1. CaIr2B2 in Fddd: r2SCAN volume 15 Å³ per atom [experiment: volume = 14.59 Å³/atom (diffraction)]
2. GaAl2P2Sb in I-4m2, #119, pressurized to 2 GPa: PET-OMat-S (machine-learned potential) volume 23 Å³ per atom
3. W4MoAl in P4/mmm, #123: PBEsol volume 15 Å³ per atom
4. rutile-type ZrO2, ε_biax = +1% in the (001) plane: PET-MAD-S 1.6 (machine-learned potential) volume 13 Å³ per atom [experiment: unstrained ZrO2 (P21/c): volume = 11.73 Å³/atom (298 K, diffraction)]
5. GaAl3P2As2 in Cmm2, #35: PBEsol volume 22 Å³ per atom
6. In3Ga2N4As in R3m, +0.75% uniaxial strain along [0001]: r²SCAN+SOC volume 16 Å³ per atom
7. BiInSe2 in R-3m, #166: r2SCAN volume 29 Å³ per atom
8. MoBr6 in P-31m: r²SCAN+D3(BJ) volume 29 Å³ per atom
9. Hf2TaZr3N6 in R32, #155: PBEsol volume 11 Å³ per atom
10. K2SrSnTe4 in I-42m, #121, +1.5% uniaxial deformation along [100]: PBEsol volume 35 Å³ per atom
11. ScInGaN3 in P3m1, at 3 GPa: r2SCAN volume 11 Å³ per atom
12. VRuIrGa in F-43m, #216, pressurized to 1.5 GPa: r²SCAN+rVV10 volume 13 Å³ per atom
13. BaPdSiGe2 in I4mm, #107, ε_biax = +1% in the (100) plane: MS0 volume 21 Å³ per atom
14. AgCl in P63mc: vdW-DF3-opt1 volume 26 Å³ per atom [experiment: AgCl (Fm-3m): volume = 21.33 Å³/atom (diffraction)]
15. InGa3Sb4 in Amm2, #38: PBEsol volume 30 Å³ per atom
16. AuCu4 in I4/m, #87: LDA volume 12 Å³ per atom
17. Ba4P2ClBr in P2/m, #10: PBEsol volume 35 Å³ per atom
18. Sc5CuS8 in F-43m: r2SCAN volume 21 Å³ per atom
19. Ga2AlP3 in I-4m2, at 3 GPa: PBEsol volume 20 Å³ per atom
20. CuAl2-type Ta2Ni: AM05 volume 15 Å³ per atom [experiment: volume = 15.55 Å³/atom (diffraction)]
21. delafossite YCuO2 in R-3m, #166: r2SCAN volume 15 Å³ per atom
22. RhCu2Al2 in Cm: PBEsol volume 13 Å³ per atom
23. NaGdSe2 in R-3m, #166, ε_biax = -2.4% in the (0001) plane: PBEsol volume 25 Å³ per atom
24. Ga2B2AsP3 in Pm, #6: r²SCAN-L volume 16 Å³ per atom